Simulation summary

Experimentally, unstrained Li2PdO2 (Immm) has a volume of 10.41 Å³/atom (diffraction).
Task: estimate the PBE result for Li2PdO2 (Immm) (+3% biaxial strain in the (100) plane).
Answer: volume 11.1 Å³/atom